Relaxed structures from a DFT study of Mo on Hf's site in HfSiO4 (I41/amd)

They can include metastable forms and reference structures, such as a clean host or a free molecule. Learned potentials proposed many of the starting structures, and made any amorphous part.

A periodic cell (Hf15MoO64Si16, charge +1, net moment 1 μB), relaxed in DD-RSH-CAM with forces of up to 0.20 eV/Å left:
96
Lattice="6.5812 -6.5812 5.9708 6.5812 6.5812 5.9708 -6.5812 -6.5812 5.9708" pbc="T T T"
O -1.2 -1.643 2.648
O 1.201 -1.643 2.648
Si 0 -1.643 3.731
Hf 3.289 1.646 3.732
O 3.303 -2.849 4.151
O 3.303 -0.437 4.151
O 0 -2.843 4.814
O 0 -0.442 4.813
Hf 0.001 -4.933 5.219
Si 3.328 -1.643 5.22
O -4.497 -4.936 5.643
O -2.085 -4.936 5.638
O 2.085 -4.936 5.639
O 4.498 -4.936 5.644
O 2.086 1.65 5.638
O 4.498 1.65 5.643
O 2.132 -1.643 6.31
O 4.562 -1.643 6.286
Si -3.289 -4.936 6.716
Si 3.289 -4.936 6.716
Hf 0.001 -1.642 6.713
Mo 6.581 -1.644 6.717
Si 3.289 1.649 6.716
Hf 6.581 4.939 6.719
O 0 -6.146 7.125
O 6.582 -6.092 7.122
O 0 -3.73 7.14
O 6.582 -3.663 7.146
O 6.582 0.375 7.146
O 6.582 2.807 7.121
O -3.288 -6.139 7.794
O 3.288 -6.139 7.795
O -3.288 -3.727 7.789
O 3.288 -3.727 7.789
O 3.289 0.441 7.789
O 3.289 2.853 7.794
Hf -3.291 -8.224 8.214
Hf 3.291 -8.224 8.211
Si 0 -4.943 8.207
Si 6.581 -4.896 8.212
Hf 3.269 -1.643 8.204
Si 6.582 1.61 8.21
O 5.427 -1.644 8.51
O 7.736 -1.644 8.509
O -1.203 -1.643 8.623
O 1.203 -1.643 8.624
O -1.201 -8.224 8.669
O 1.202 -8.224 8.67
O -1.197 -4.96 9.295
O 1.198 -4.96 9.295
O 5.376 -4.921 9.282
O 7.787 -4.921 9.282
O 5.377 1.636 9.281
O 7.786 1.636 9.281
Si 0 -8.224 9.737
Hf 3.293 -4.935 9.701
Si 0 -1.642 9.701
Si 6.582 -1.643 9.666
Hf 3.293 1.649 9.701
Hf 9.87 1.649 9.703
O 3.279 -9.429 10.122
O 3.279 -7.019 10.121
O 3.317 -2.84 10.109
O 9.846 -2.841 10.109
O 3.318 -0.446 10.109
O 9.845 -0.445 10.109
O 6.581 -2.844 10.735
O 6.581 -0.442 10.734
O 0 -2.846 10.779
O 0 -0.44 10.78
O 0 -9.379 10.894
O 0.001 -7.069 10.894
Hf 0 -11.536 11.198
Si 3.254 -8.224 11.191
Hf 0 -4.912 11.199
Hf 6.582 -4.934 11.191
Si 3.3 -1.643 11.197
Si 9.863 -1.643 11.196
O 2.084 -4.932 11.613
O 4.496 -4.931 11.609
O 2.02 -8.224 12.257
O 4.45 -8.224 12.282
O 2.087 -1.643 12.264
O 4.504 -1.643 12.278
O 8.659 -1.643 12.278
O 11.076 -1.643 12.263
Si 3.292 -4.932 12.687
Hf 6.582 -1.643 12.688
O 6.581 -6.137 13.111
O 6.581 -3.721 13.097
O 3.293 -6.14 13.76
O 3.293 -3.728 13.765
Hf 3.312 -8.224 14.177
Si 6.582 -4.924 14.178
O 5.383 -4.907 15.265
O 7.779 -4.907 15.265

A periodic cell (Hf15MoO64Si16, net moment 2 μB), relaxed in DD-RSH-CAM with forces of up to 0.19 eV/Å left:
96
Lattice="6.5812 -6.5812 5.9708 6.5812 6.5812 5.9708 -6.5812 -6.5812 5.9708" pbc="T T T"
O -1.189 -1.647 2.645
O 1.212 -1.646 2.662
Si 0.008 -1.646 3.735
Hf 3.288 1.639 3.733
O 3.324 -2.848 4.155
O 3.324 -0.444 4.156
O 0.002 -2.855 4.803
O 0.002 -0.437 4.803
Hf 0.004 -4.946 5.22
Si 3.343 -1.646 5.245
O -4.499 -4.917 5.649
O -2.085 -4.944 5.638
O 2.087 -4.932 5.637
O 4.494 -4.941 5.642
O 2.087 1.639 5.637
O 4.494 1.648 5.642
O 2.107 -1.646 6.287
O 4.534 -1.647 6.341
Mo 6.695 -1.647 6.569
Si -3.289 -4.935 6.716
Si 3.288 -4.936 6.718
Hf 0.023 -1.646 6.722
Si 3.288 1.643 6.718
Hf 6.584 4.936 6.728
O -0.002 -6.146 7.133
O 6.579 -6.101 7.13
O 0.001 -3.734 7.136
O 6.583 -3.678 7.108
O 6.584 0.386 7.108
O 6.579 2.809 7.13
O -3.29 -6.14 7.794
O 3.294 -6.145 7.787
O -3.281 -3.731 7.792
O 3.273 -3.74 7.8
O 3.273 0.447 7.8
O 3.295 2.853 7.787
Hf -3.287 -8.228 8.217
Hf 3.302 -8.227 8.199
Si -0.001 -4.94 8.208
Si 6.582 -4.882 8.199
Hf 3.296 -1.646 8.22
Si 6.582 1.59 8.199
O 7.669 -1.647 8.521
O -1.195 -8.228 8.622
O 1.219 -8.227 8.625
O -1.224 -1.647 8.639
O 1.182 -1.647 8.618
O 5.206 -1.644 8.84
O 1.197 -4.957 9.292
O -1.203 -4.944 9.289
O 5.38 -4.898 9.278
O 7.788 -4.915 9.273
O 5.38 1.605 9.279
O 7.789 1.623 9.273
Si 0.012 -8.228 9.677
Hf 3.288 -4.925 9.699
Si -0.01 -1.646 9.704
Si 6.53 -1.646 9.691
Hf 3.288 1.633 9.7
Hf 9.87 1.649 9.704
O 3.314 -9.433 10.111
O 3.315 -7.022 10.111
O 9.84 -2.846 10.109
O 9.84 -0.447 10.109
O 3.207 -2.867 10.152
O 3.206 -0.425 10.152
O 0.019 -9.408 10.791
O 0.017 -7.047 10.791
O 0 -2.849 10.786
O 6.628 -2.848 10.78
O 0 -0.444 10.786
O 6.63 -0.445 10.78
Hf -0.001 -11.532 11.198
Si 3.331 -8.227 11.18
Hf -0.001 -4.923 11.198
Hf 6.585 -4.928 11.19
Si 3.265 -1.646 11.201
Si 9.865 -1.646 11.191
O 2.082 -4.957 11.619
O 4.497 -4.93 11.609
O 2.134 -8.227 12.269
O 4.516 -8.228 12.273
O 2.078 -1.647 12.301
O 4.492 -1.645 12.256
O 8.677 -1.646 12.281
O 11.083 -1.646 12.254
Si 3.293 -4.939 12.687
Hf 6.59 -1.647 12.662
O 6.582 -6.14 13.107
O 6.58 -3.728 13.104
O 3.3 -6.143 13.763
O 3.291 -3.734 13.765
Hf 3.28 -8.227 14.178
Si 6.581 -4.933 14.178
O 5.379 -4.929 15.26
O 7.778 -4.916 15.263

A periodic cell (Hf15MoO64Si16, charge -1, net moment 3 μB), relaxed in DD-RSH-CAM with forces of up to 0.16 eV/Å left:
96
Lattice="6.5812 -6.5812 5.9708 6.5812 6.5812 5.9708 -6.5812 -6.5812 5.9708" pbc="T T T"
O -1.21 -1.65 2.663
O 1.211 -1.65 2.664
Si 0 -1.649 3.727
Hf 3.297 1.641 3.735
O 3.3 -2.853 4.153
O 3.299 -0.445 4.153
O 0 -2.853 4.803
O 0 -0.444 4.802
Hf -0.001 -4.93 5.237
Si 3.316 -1.649 5.238
O -4.492 -4.944 5.641
O 4.492 -4.944 5.64
O 4.492 1.646 5.64
O -2.085 -4.935 5.653
O 2.085 -4.935 5.652
O 2.085 1.637 5.652
O 2.078 -1.649 6.29
O 4.487 -1.649 6.33
Si -3.295 -4.938 6.721
Si 3.295 -4.938 6.721
Hf 0 -1.649 6.708
Si 3.295 1.639 6.721
Hf 6.582 4.932 6.712
O 0.001 -3.726 7.126
O 6.581 -3.75 7.134
Mo 6.581 -1.648 7.055
O 6.581 0.452 7.136
O 6.581 -6.16 7.158
O 0.001 -6.13 7.151
O 6.581 2.861 7.157
O -3.294 -6.144 7.795
O 3.294 -6.143 7.795
O -3.298 -3.735 7.797
O 3.298 -3.735 7.797
O 3.299 0.437 7.797
O 3.294 2.845 7.795
Hf -3.284 -8.23 8.216
Hf 3.284 -8.23 8.218
Si 0 -4.921 8.217
Si 6.581 -4.943 8.215
Hf 3.283 -1.649 8.196
Si 6.582 1.646 8.215
O -1.207 -8.229 8.599
O 1.207 -8.229 8.599
O -1.202 -1.648 8.625
O 1.203 -1.648 8.624
O 5.349 -1.65 8.74
O 7.814 -1.65 8.74
O -1.218 -4.89 9.269
O 1.219 -4.89 9.269
O 5.377 -4.932 9.297
O 7.785 -4.932 9.298
O 5.377 1.637 9.298
O 7.785 1.636 9.299
Si 0 -8.231 9.703
Hf 3.285 -4.94 9.708
Si 0 -1.649 9.71
Hf 3.285 1.642 9.709
Hf 9.878 1.642 9.707
Si 6.581 -1.649 9.788
O 3.282 -9.434 10.124
O 3.283 -7.026 10.124
O 3.279 -2.857 10.126
O 9.884 -2.857 10.126
O 3.28 -0.441 10.125
O 9.883 -0.442 10.125
O 0 -9.528 10.614
O 0 -6.936 10.619
O 0 -2.856 10.782
O 6.582 -2.862 10.833
O 0 -0.443 10.783
O 6.582 -0.435 10.832
Hf 0.001 -11.468 11.192
Si 3.266 -8.23 11.209
Hf 0.001 -4.994 11.193
Hf 6.581 -4.95 11.207
Si 3.286 -1.649 11.195
Si 9.877 -1.649 11.196
O 2.09 -4.935 11.611
O 4.497 -4.944 11.623
O 2.095 -8.23 12.301
O 4.504 -8.23 12.26
O 2.088 -1.649 12.277
O 4.493 -1.649 12.266
O 8.67 -1.649 12.267
O 11.075 -1.649 12.278
Si 3.286 -4.942 12.692
Hf 6.581 -1.648 12.734
O 6.582 -6.152 13.095
O 6.582 -3.748 13.123
O 3.282 -6.145 13.768
O 3.288 -3.736 13.766
Hf 3.298 -8.231 14.165
Si 6.581 -4.958 14.188
O 5.363 -4.992 15.239
O 7.8 -4.992 15.239

A periodic cell (Hf15MoO64Si16, charge -2, net moment 2 μB), relaxed in DD-RSH-CAM with forces of up to 0.12 eV/Å left:
96
Lattice="6.5812 -6.5812 5.9708 6.5812 6.5812 5.9708 -6.5812 -6.5812 5.9708" pbc="T T T"
O -1.213 -1.636 2.673
O 1.214 -1.636 2.674
Si 0 -1.64 3.732
Hf 3.3 1.646 3.737
O 3.301 -2.852 4.146
O 3.295 -0.447 4.147
O 0 -2.852 4.796
O 0 -0.435 4.802
Hf -0.001 -4.933 5.225
Si 3.302 -1.649 5.237
O -4.486 -4.943 5.639
O -2.085 -4.941 5.648
O 2.085 -4.941 5.648
O 4.487 -4.942 5.639
O 4.492 1.637 5.638
O 2.087 1.635 5.656
O 2.05 -1.655 6.267
O 4.449 -1.642 6.341
Si -3.292 -4.941 6.719
Si 3.292 -4.941 6.719
Hf -0.001 -1.647 6.714
Si 3.3 1.637 6.72
Hf 6.581 4.951 6.708
O 0 -6.131 7.131
O 6.582 -3.768 7.121
O 0.001 -3.732 7.122
O 6.582 0.55 7.107
O 6.582 -6.168 7.173
Mo 6.582 -1.577 7.169
O 6.582 2.926 7.175
O -3.297 -6.146 7.791
O 3.296 -6.146 7.79
O -3.279 -3.747 7.799
O 3.278 -3.746 7.799
O 3.303 0.441 7.802
O 3.299 2.847 7.787
Hf -3.281 -8.228 8.212
Hf 3.282 -8.228 8.213
Si 0 -4.929 8.208
Si 6.581 -4.935 8.212
Hf 3.296 -1.659 8.192
Si 6.581 1.698 8.212
O -1.209 -8.215 8.584
O 1.209 -8.215 8.584
O -1.2 -1.645 8.621
O 1.2 -1.645 8.621
O 5.242 -1.79 8.847
O 7.92 -1.79 8.847
O -1.218 -4.9 9.258
O 1.218 -4.9 9.258
O 5.379 -4.933 9.303
O 7.784 -4.933 9.303
O 5.378 1.662 9.296
O 7.785 1.662 9.296
Si 0 -8.23 9.691
Hf 3.283 -4.936 9.707
Si 6.581 -1.657 9.745
Si 0 -1.645 9.709
Hf 3.281 1.637 9.705
Hf 9.882 1.637 9.705
O 3.28 -9.433 10.117
O 3.286 -7.027 10.118
O 3.264 -0.44 10.133
O 9.899 -0.44 10.133
O 3.212 -2.877 10.155
O 9.951 -2.877 10.155
O 0 -9.572 10.52
O 0 -6.933 10.599
O 0 -2.853 10.777
O 0 -0.438 10.783
O 6.581 -0.427 10.79
O 6.581 -2.852 10.851
Hf 0 -11.445 11.21
Si 3.279 -8.23 11.208
Hf -0.001 -4.996 11.195
Hf 6.581 -4.933 11.209
Si 3.274 -1.652 11.195
Si 9.889 -1.652 11.194
O 2.089 -4.945 11.608
O 4.494 -4.946 11.626
O 4.531 -8.236 12.238
O 2.133 -8.223 12.312
O 4.488 -1.65 12.257
O 8.675 -1.65 12.257
O 2.086 -1.633 12.288
O 11.076 -1.632 12.288
Si 3.281 -4.944 12.691
Hf 6.581 -1.651 12.706
O 6.582 -6.147 13.092
O 6.581 -3.747 13.13
O 3.277 -6.14 13.772
O 3.282 -3.734 13.758
Hf 3.286 -8.24 14.163
Si 6.582 -4.96 14.192
O 5.356 -5.01 15.23
O 7.807 -5.01 15.23

A periodic cell (Hf15MoO64Si16, charge -3, net moment 1 μB), relaxed in DD-RSH-CAM with forces of up to 0.17 eV/Å left:
96
Lattice="6.5812 -6.5812 5.9708 6.5812 6.5812 5.9708 -6.5812 -6.5812 5.9708" pbc="T T T"
O -1.215 -1.645 2.677
O 1.216 -1.648 2.678
Si 0 -1.646 3.732
Hf 3.309 1.658 3.725
O 3.318 -2.851 4.135
O 3.316 -0.441 4.135
O -0.001 -2.862 4.79
O 0.002 -0.43 4.789
Hf -0.001 -4.967 5.207
Si 3.32 -1.646 5.227
O -4.496 -4.909 5.64
O -2.089 -4.946 5.638
O 2.09 -4.941 5.636
O 4.496 -4.914 5.637
O 4.496 1.617 5.638
O 2.09 1.653 5.635
O 2.039 -1.648 6.224
O 4.448 -1.645 6.348
Si -3.295 -4.936 6.711
Si 3.296 -4.936 6.71
Hf -0.001 -1.645 6.696
Si 3.295 1.644 6.709
Hf 6.583 4.935 6.714
O 0.003 -6.134 7.117
O 6.579 -3.803 7.114
O -0.001 -3.736 7.107
O 6.583 0.51 7.115
O 6.583 -6.193 7.18
O 6.579 2.9 7.18
Mo 6.583 -1.646 7.368
O -3.302 -6.148 7.775
O 3.298 -6.146 7.775
O -3.266 -3.747 7.793
O 3.273 -3.748 7.794
O 3.267 0.455 7.793
O 3.302 2.854 7.774
Hf -3.279 -8.228 8.198
Hf 3.279 -8.228 8.201
Si 6.582 -4.954 8.211
Si 0 -4.93 8.196
Hf 3.269 -1.645 8.178
Si 6.582 1.662 8.212
O -1.208 -8.226 8.545
O 1.209 -8.229 8.544
O -1.186 -1.645 8.602
O 1.187 -1.649 8.601
O 8.128 -1.656 8.969
O 5.036 -1.632 8.968
O -1.22 -4.904 9.243
O 1.222 -4.9 9.241
O 5.371 -4.942 9.29
O 7.792 -4.938 9.292
O 5.37 1.646 9.29
O 7.792 1.65 9.291
Si 6.582 -1.646 9.606
Si 0.001 -8.228 9.654
Hf 3.273 -4.924 9.702
Si 0.001 -1.646 9.703
Hf 3.272 1.63 9.701
Hf 9.891 1.631 9.694
O 3.267 -9.434 10.106
O 3.264 -7.022 10.105
O 3.144 -2.888 10.167
O 10.029 -2.889 10.17
O 3.133 -0.403 10.17
O 10.021 -0.404 10.169
O -0.003 -9.544 10.529
O 0.003 -6.911 10.529
O -0.002 -2.858 10.773
O 6.576 -2.848 10.775
O 0.001 -0.435 10.774
O 6.588 -0.444 10.776
Hf 0.002 -11.424 11.195
Si 3.262 -8.228 11.197
Hf 0.002 -5.031 11.197
Hf 6.579 -4.907 11.179
Si 3.243 -1.646 11.179
Si 9.921 -1.646 11.18
O 2.085 -4.959 11.61
O 4.493 -4.933 11.609
O 4.543 -8.226 12.193
O 4.475 -1.642 12.224
O 8.688 -1.649 12.225
O 2.133 -8.231 12.317
O 2.077 -1.65 12.305
O 11.085 -1.643 12.306
Hf 6.58 -1.647 12.621
Si 3.286 -4.938 12.681
O 6.585 -6.138 13.078
O 6.581 -3.739 13.088
O 3.284 -3.726 13.745
O 3.308 -6.128 13.763
Hf 3.313 -8.227 14.145
Si 6.581 -4.944 14.167
O 5.36 -4.974 15.212
O 7.803 -4.97 15.212

A periodic cell (Hf15MoO64Si16, charge -4, net moment 2 μB), relaxed in DD-RSH-CAM with forces of up to 0.24 eV/Å left:
96
Lattice="6.5812 -6.5812 5.9708 6.5812 6.5812 5.9708 -6.5812 -6.5812 5.9708" pbc="T T T"
O -1.194 -1.675 2.692
O 1.26 -1.672 2.696
Si 0.032 -1.667 3.737
Hf 3.346 1.674 3.723
O 3.344 -2.846 4.143
O 3.312 -0.431 4.13
O 0.026 -2.871 4.815
O 0.029 -0.46 4.805
Si 3.317 -1.631 5.216
Hf 0.025 -4.962 5.286
O 4.517 -4.987 5.614
O -4.465 -4.945 5.626
O -2.078 -4.934 5.646
O 2.133 -4.898 5.649
O 4.512 1.611 5.648
O 2.108 1.641 5.66
Mo 6.606 -1.382 6.114
O 2.096 -1.67 6.27
O 4.492 -1.571 6.295
Si -3.28 -4.925 6.715
Si 3.343 -4.921 6.711
Si 3.316 1.631 6.723
Hf 6.61 4.892 6.694
Hf 0.028 -1.735 6.755
O 0.056 -6.145 7.069
O 6.597 -3.862 7.104
O -0.008 -3.804 7.124
O 6.61 -6.261 7.216
O 6.62 0.475 7.181
O 6.609 2.896 7.235
O 3.465 -3.702 7.745
O -3.266 -6.13 7.785
O 3.283 -6.124 7.785
O -3.326 -3.713 7.77
O 3.313 0.44 7.804
O 3.344 2.843 7.785
Hf -3.229 -8.224 8.209
Hf 3.294 -8.233 8.202
Si 6.606 -4.992 8.21
Hf 3.398 -1.648 8.206
Si 6.609 1.658 8.246
Si 0.099 -5.063 8.332
O 1.259 -8.408 8.562
O -1.175 -8.219 8.585
O -1.184 -1.655 8.627
O 1.236 -1.635 8.626
O 7.913 -1.659 8.804
O 5.301 -1.638 8.818
O 1.391 -4.446 9.128
O -1.258 -4.732 9.232
O 5.405 -4.97 9.307
O 7.814 -4.962 9.301
O 5.392 1.636 9.317
O 7.822 1.644 9.322
O 0.329 -6.378 9.472
Si 0.076 -8.029 9.713
Hf 3.276 -4.891 9.681
Si 6.61 -1.659 9.705
Si 0.027 -1.65 9.717
Hf 3.307 1.641 9.706
Hf 9.905 1.641 9.703
O 3.322 -9.434 10.127
O 3.312 -7.02 10.082
O 9.928 -2.857 10.148
O 3.273 -0.418 10.149
O 9.937 -0.427 10.135
O 3.324 -2.848 10.155
O -0.045 -9.56 10.581
O 6.608 -2.874 10.806
O 0.003 -2.802 10.834
O 6.617 -0.456 10.806
O 0.03 -0.406 10.758
Hf 0.022 -11.442 11.218
Si 3.326 -8.207 11.182
Hf -0.005 -5.246 11.203
Hf 6.596 -4.957 11.192
Si 3.317 -1.633 11.199
Si 9.912 -1.638 11.192
O 2.092 -4.999 11.595
O 4.502 -4.949 11.624
O 4.541 -8.228 12.243
O 8.7 -1.644 12.249
O 2.146 -8.15 12.257
O 2.129 -1.637 12.289
O 4.524 -1.637 12.265
O 11.09 -1.628 12.293
Si 3.287 -4.953 12.679
Hf 6.617 -1.671 12.699
O 6.609 -6.176 13.091
O 6.577 -3.78 13.082
O 3.285 -3.734 13.741
O 3.296 -6.137 13.77
Hf 3.241 -8.223 14.174
Si 6.601 -4.971 14.171
O 5.367 -4.995 15.198
O 7.83 -4.968 15.209

A periodic cell (Hf15MoO64Si16, charge -4), relaxed in DD-RSH-CAM with forces of up to 0.14 eV/Å left:
96
Lattice="6.5812 -6.5812 5.9708 6.5812 6.5812 5.9708 -6.5812 -6.5812 5.9708" pbc="T T T"
O -1.196 -1.678 2.689
O 1.258 -1.678 2.69
Si 0.03 -1.669 3.732
Hf 3.356 1.685 3.712
O 3.331 -0.428 4.12
O 3.341 -2.846 4.153
O 0.03 -2.876 4.804
O 0.03 -0.465 4.807
Si 3.332 -1.621 5.213
Hf 0.029 -4.962 5.278
O -4.459 -4.968 5.622
O 4.52 -4.972 5.62
O -2.074 -4.911 5.643
O 2.136 -4.907 5.642
O 4.533 1.589 5.638
O 2.123 1.641 5.658
Mo 6.608 -1.375 6.077
O 2.111 -1.652 6.268
O 4.513 -1.573 6.294
Si -3.278 -4.921 6.712
Si 3.34 -4.92 6.711
Hf 0.029 -1.725 6.743
Si 3.335 1.629 6.714
Hf 6.612 4.873 6.694
O 0.034 -6.127 7.055
O 6.612 -3.876 7.114
O 0.026 -3.787 7.111
O 6.612 -6.266 7.202
O 6.61 0.419 7.171
O 6.611 2.86 7.223
O -3.245 -6.128 7.78
O 3.302 -6.126 7.78
O -3.37 -3.704 7.755
O 3.443 -3.703 7.751
O 3.327 0.441 7.802
O 3.349 2.843 7.779
Hf -3.22 -8.227 8.21
Hf 3.281 -8.228 8.212
Si 6.612 -5.007 8.215
Hf 3.4 -1.648 8.21
Si 6.611 1.627 8.236
Si 0.04 -5.034 8.315
O -1.18 -8.303 8.59
O 1.244 -8.324 8.587
O -1.178 -1.648 8.622
O 1.238 -1.645 8.621
O 5.302 -1.646 8.822
O 7.923 -1.649 8.824
O 1.377 -4.546 9.145
O -1.304 -4.583 9.162
O 5.408 -4.979 9.307
O 7.816 -4.978 9.307
O 5.396 1.615 9.305
O 7.826 1.615 9.306
O 0.07 -6.354 9.435
Hf 3.286 -4.894 9.682
Si 0.031 -1.655 9.714
Si 6.612 -1.663 9.71
Hf 3.309 1.645 9.708
Hf 9.914 1.645 9.704
Si 0.035 -7.99 9.756
O 3.304 -9.428 10.125
O 3.307 -7.009 10.089
O 3.277 -0.419 10.145
O 9.947 -0.42 10.143
O 9.914 -2.85 10.153
O 3.315 -2.849 10.153
O 0.028 -9.534 10.664
O 6.611 -2.876 10.81
O 0.028 -2.806 10.833
O 6.612 -0.46 10.809
O 0.03 -0.413 10.757
Hf 0.031 -11.462 11.241
Si 3.309 -8.202 11.183
Hf 0.028 -5.281 11.192
Hf 6.609 -4.956 11.195
Si 3.315 -1.633 11.198
Si 9.91 -1.633 11.198
O 2.105 -4.992 11.607
O 4.516 -4.941 11.628
O 4.53 -8.23 12.239
O 2.125 -8.156 12.263
O 2.132 -1.638 12.292
O 4.523 -1.638 12.262
O 8.701 -1.639 12.261
O 11.091 -1.637 12.293
Si 3.304 -4.952 12.684
Hf 6.612 -1.664 12.722
O 6.611 -6.169 13.099
O 6.609 -3.775 13.086
O 3.292 -3.737 13.748
O 3.311 -6.141 13.771
Hf 3.243 -8.229 14.177
Si 6.611 -4.962 14.178
O 5.383 -4.964 15.215
O 7.838 -4.964 15.215

A periodic cell (Hf15MoO64Si16, charge -4, net moment 2 μB), relaxed in DD-RSH-CAM with forces of up to 0.21 eV/Å left:
96
Lattice="6.5812 -6.5812 5.9708 6.5812 6.5812 5.9708 -6.5812 -6.5812 5.9708" pbc="T T T"
O -1.195 -1.674 2.69
O 1.257 -1.674 2.691
Si 0.031 -1.666 3.734
Hf 3.355 1.681 3.711
O 3.334 -2.848 4.147
O 3.331 -0.432 4.119
O 0.03 -2.869 4.812
O 0.031 -0.46 4.803
Si 3.318 -1.627 5.21
Hf 0.029 -4.958 5.299
O -4.462 -4.965 5.619
O 4.522 -4.969 5.616
O 4.53 1.589 5.641
O -2.075 -4.916 5.651
O 2.136 -4.912 5.65
O 2.123 1.64 5.656
Mo 6.611 -1.385 6.128
O 2.099 -1.655 6.267
O 4.496 -1.564 6.287
Si -3.282 -4.921 6.713
Si 3.345 -4.92 6.712
Hf 0.029 -1.736 6.75
Si 3.333 1.628 6.717
Hf 6.613 4.893 6.69
O 0.034 -6.145 7.076
O 6.611 -3.867 7.104
O 0.026 -3.801 7.128
O 6.612 -6.261 7.21
O 6.612 0.471 7.212
O 6.611 2.894 7.236
O -3.254 -6.128 7.781
O 3.311 -6.127 7.78
O -3.369 -3.703 7.755
O 3.442 -3.702 7.752
O 3.328 0.443 7.806
O 3.35 2.845 7.777
Hf -3.23 -8.225 8.205
Hf 3.292 -8.225 8.207
Si 6.612 -4.996 8.21
Hf 3.398 -1.644 8.203
Si 0.039 -5.061 8.339
Si 6.612 1.666 8.26
O -1.187 -8.314 8.57
O 1.25 -8.335 8.566
O -1.18 -1.647 8.624
O 1.24 -1.645 8.623
O 7.92 -1.65 8.813
O 5.304 -1.647 8.813
O -1.305 -4.603 9.173
O 1.378 -4.571 9.157
O 5.408 -4.968 9.304
O 7.816 -4.967 9.304
O 5.396 1.649 9.33
O 7.826 1.649 9.331
O 0.065 -6.386 9.492
Si 0.036 -8.054 9.716
Hf 3.286 -4.898 9.683
Si 6.612 -1.657 9.704
Si 0.031 -1.648 9.713
Hf 3.31 1.644 9.711
Hf 9.913 1.644 9.707
O 3.311 -9.43 10.119
O 3.309 -7.013 10.088
O 9.917 -2.852 10.15
O 3.28 -0.42 10.14
O 9.943 -0.421 10.138
O 3.312 -2.851 10.151
O 0.025 -9.576 10.575
O 6.612 -2.873 10.804
O 0.028 -2.794 10.834
O 6.613 -0.453 10.803
O 0.03 -0.404 10.753
Hf 0.031 -11.455 11.222
Si 3.324 -8.208 11.18
Hf 0.027 -5.254 11.242
Hf 6.609 -4.958 11.191
Si 3.314 -1.633 11.193
Si 9.911 -1.634 11.192
O 2.107 -4.994 11.61
O 4.516 -4.942 11.627
O 4.543 -8.233 12.237
O 2.144 -8.146 12.256
O 2.132 -1.634 12.289
O 4.522 -1.64 12.255
O 8.703 -1.641 12.254
O 11.091 -1.633 12.29
Si 3.305 -4.953 12.686
Hf 6.612 -1.666 12.696
O 6.612 -6.176 13.087
O 6.609 -3.779 13.082
O 3.291 -3.735 13.746
O 3.31 -6.138 13.776
Hf 3.245 -8.224 14.171
Si 6.611 -4.973 14.169
O 5.379 -4.984 15.2
O 7.842 -4.982 15.2

A periodic cell (Hf15MoO64Si16, net moment 2 μB), relaxed in HSE06:
96
Lattice="6.5812 -6.5812 5.9708 6.5812 6.5812 5.9708 -6.5812 -6.5812 5.9708" pbc="T T T"
O -1.218 -1.648 2.659
O 1.216 -1.648 2.659
Si -0.001 -1.653 3.727
Hf 3.3 1.647 3.733
O 3.31 -2.859 4.162
O 3.33 -0.437 4.157
O -0.001 -2.865 4.801
O -0.001 -0.449 4.819
Hf -0.001 -4.94 5.218
Si 3.346 -1.646 5.238
O -4.505 -4.947 5.64
O -2.08 -4.937 5.639
O 2.078 -4.937 5.639
O 4.503 -4.947 5.64
O 2.075 1.641 5.646
O 4.494 1.664 5.632
O 2.116 -1.642 6.305
O 4.559 -1.646 6.329
Si -3.293 -4.938 6.718
Si 3.291 -4.938 6.718
Hf -0.001 -1.649 6.704
Si 3.292 1.648 6.717
Hf 6.58 4.915 6.714
Mo 6.58 -1.756 6.864
O 6.58 -6.169 7.13
O 6.581 -3.771 7.132
O -0.001 -3.717 7.102
O 6.58 0.392 7.084
O 6.58 2.836 7.145
O 0 -6.146 7.152
O -3.283 -6.149 7.797
O 3.281 -6.149 7.797
O -3.315 -3.72 7.787
O 3.313 -3.72 7.786
O 3.287 0.435 7.795
O 3.296 2.856 7.799
Hf -3.283 -8.229 8.217
Hf 3.281 -8.229 8.216
Si 6.58 -4.976 8.222
Si -0.001 -4.91 8.206
Hf 3.277 -1.645 8.208
Si 6.58 1.589 8.185
O -1.209 -8.28 8.624
O 1.207 -8.282 8.624
O 5.393 -1.658 8.613
O 7.767 -1.656 8.613
O -1.211 -1.647 8.618
O 1.209 -1.647 8.618
O 5.368 -4.959 9.294
O 7.793 -4.96 9.294
O -1.229 -4.847 9.256
O 1.227 -4.846 9.256
O 5.372 1.609 9.278
O 7.788 1.608 9.278
Si -0.001 -8.18 9.715
Hf 3.279 -4.935 9.704
Si 6.58 -1.655 9.729
Si -0.001 -1.635 9.701
Hf 3.296 1.648 9.703
Hf 9.865 1.648 9.703
O 3.27 -9.44 10.133
O 3.248 -7.018 10.127
O 3.312 -2.849 10.111
O 9.848 -2.85 10.112
O 3.297 -0.436 10.113
O 9.864 -0.436 10.113
O 0.001 -6.849 10.568
O 6.581 -2.871 10.781
O -0.001 -2.834 10.789
O -0.001 -0.414 10.767
O 6.579 -0.443 10.788
O -0.002 -9.325 10.886
Hf -0.001 -11.503 11.198
Si 3.234 -8.227 11.209
Hf -0.001 -4.939 11.184
Hf 6.58 -4.949 11.202
Si 3.294 -1.644 11.197
Si 9.867 -1.644 11.197
O 2.085 -4.917 11.603
O 4.504 -4.94 11.616
O 2.021 -8.228 12.3
O 4.463 -8.223 12.276
O 2.081 -1.646 12.27
O 4.505 -1.644 12.274
O 8.655 -1.643 12.274
O 11.08 -1.646 12.27
Si 3.288 -4.934 12.687
Hf 6.581 -1.653 12.714
O 6.581 -6.155 13.12
O 6.58 -3.736 13.09
O 3.292 -6.147 13.765
O 3.283 -3.725 13.77
Hf 3.302 -8.226 14.178
Si 6.58 -4.929 14.184
O 5.373 -4.902 15.268
O 7.788 -4.902 15.268
